formula; space group; case; method; remark; result; measured
MgMnNb6; Pm-3; -0.8% uniaxial strain along [111]; HSE06 hybrid DFT; doubtful; N(E) within ~0.2 eV of E_F 0.414 states/eV per atom; -
BiLu4P3; Pm-3m; -; r2SCAN meta-GGA; -; cell volume per atom 23.4 Å3/atom; -
AlBCu2S4; Aem2; -; r2SCAN meta-GGA; -; electron effective mass m* 0.49 m₀; -
wolframite-type nickel molybdate; -; -; LDA+U; -; largest single-site spin moment (m_max) 1.666 Bohr magnetons; NiMoO4 (C2/m): ordered moment 1.45 μB (for Ni, 1.5 K, neutron powder diffraction)
AcLi2NaSb2; P-3m1; -; mBEEF; -; formation energy per atom -0.91 eV per atom; -
Mg2Sc6O; Fm-3m; at 4.5 GPa; r2SCAN meta-GGA; -; N(E) within ~0.2 eV of E_F 0.887 states/eV per atom; -
rutile SnO2; P42/mnm; -; evGW0@r2SCAN; -; calculated E_g 3.27 eV; band gap 3.6 eV (300 K, optical)
CuGa4Ni2Pt; P4mm; -; HSE06 hybrid DFT; -; lowest zone-centre optic mode frequency (negative when imaginary) 49.25 cm⁻¹; -
Ba2OS3Sn; Immm; -; rMGGAC; -; electron effective mass m* 0.37 m₀; -
Al4NSb3; Amm2; at 4 GPa; DFT (PBEsol); -; "ρ 4.922 g/cc; mean nearest-neighbor separation 2.255 Å; mean bond length between the Sb site and its 4 nearest neighbours 2.659 Å"; -
VTe2; R3m; at 1.5 GPa; optPBE-vdW; -; magnetic moment per atom 0.29 μB/atom; -
CdCoAl4O8; F-43m; on the lattice of CoCuAl4O8; DFT-LDA; -; largest single-site spin moment (m_max) 2.318 Bohr magnetons; -
Lu4NO3; Pm-3m; -; r2SCAN meta-GGA; -; cell volume per atom 12.8 Å3/atom; -
CuSeO3; P21/m; on the lattice of AgSeO3; DFT (PBEsol); -; "mean nearest-neighbor separation 1.865 Å; average distance from the Cu site to its first coordination shell 2.205 Å"; -
β-Ga2Se3; Cc; -; r2SCAN meta-GGA; -; hole effective mass (harmonic mean over directions) 0.405 m₀; -
MnSiTe4Tl2; I-42m; -; r2SCAN+rVV10; -; magnetic moment per atom 0.00 μB/atom; -
Ca2NiO4; I4/mmm; no spin; DFT (PBEsol); -; "N(E) within ~0.4 eV of E_F 0.986 states/eV per atom; total energy relative to the FM-initialised calculation 8.30 meV per Ni atom"; -
NbPt3S4Se4; P3m1; at 1 GPa; rev-vdW-DF2; -; calculated E_g 0.00 eV; -
La2AsBi; P4/mmm; on the lattice of Y2AsBi; MACE-MPA-0 (machine-learned potential); -; "stiffness matrix element C44 19.90 GPa; isotropic Poisson ratio (VRH) 0.310; longitudinal sound velocity v_l (polycrystalline) 4.375 km s⁻¹; S-wave velocity of the polycrystalline material 2.296 km s⁻¹; elastic Debye temperature θ_D 250.3 K"; -
Co4Si3Zn; R3; -; SevenNet-l3i5 (machine-learned potential); without LO-TO splitting; highest optical phonon frequency at Γ 404 cm⁻¹; -
Ni3Sb; I4/mmm; -; rVV10; -; calculated E_g 0.00 eV; -
ordered Ge0.5Si0.5O2; Fdd2; +3% uniaxial strain along [001]; DFT (PBEsol); -; electron effective mass m* 0.50 m₀; -
BrPdS; C2/m; +3% biaxial strain in the (001) plane, other dimensions held; r2SCAN+rVV10; -; "mean nearest-neighbor separation 2.304 Å; shortest Br nearest-neighbour distance 2.512 Å; maximum distance from Br to its first-shell neighbors 2.512 Å"; -
AlGaNSb; P3m1; -; r2SCAN+D3(BJ); doubtful; avg. Fermi velocity v_F 5.363 10⁵ m/s; -